When tetragonal ZrNbSb in I4/mmm, No. 139 is calculated with optB88-vdW, the formation energy is -0.5 eV per atom.
We ran CAM-B3LYP on SnO2 in Pbca (+0.5% biaxial strain in the (001) plane) (remark: doubtful: this method may have relaxed the cell to another structure than the given one; without LO-TO splitting) and found that its highest zone-center phonon is 746 cm⁻¹. Measurements on unstrained SnO2 (rutile, P42/mnm) find a highest zone-centre phonon of 779.5 cm⁻¹ (powder, 80 K, Raman spectroscopy).
We ran GGA-PBEsol on tetragonal Rb₂NbSeCl₅ in I4mm, No. 107 (under 6 GPa) and found that its computed band gap is 1.1 eV.
We ran TASK on GaAlAsBi in Pmc21 (remark: doubtful: the gap is so narrow that the bands may be inverted) and found that its electron effective mass is 0.04 electron masses.
When orthorhombic Ge₃SnO₈ in Cmmm, No. 65 is calculated with rigid-ion Morse (force field), the volume is 10 Å³ per atom.
We ran optB88-vdW on cotunnite-type barium difluoride and found that its volume is 18 Å³ per atom. Experimentally, BaF2 (Fm-3m) has a volume of 19.86 Å³/atom (diffraction).
When hexagonal IrRh in P-6m2, No. 187 is calculated with GGA-PBEsol (remark: without LO-TO splitting), the highest zone-center phonon is 231 cm⁻¹.
When monoclinic RbKZnSn in P2₁/m, No. 11 (biaxial ε∥ = +3.6%, (001) plane) is calculated with CHGNet 0.3.0+D3(BJ) (machine-learned potential) (remark: doubtful: it relaxed to a cell whose proportions differ from the given one's by over 8%; without LO-TO splitting), the highest zone-center phonon is 180 cm⁻¹.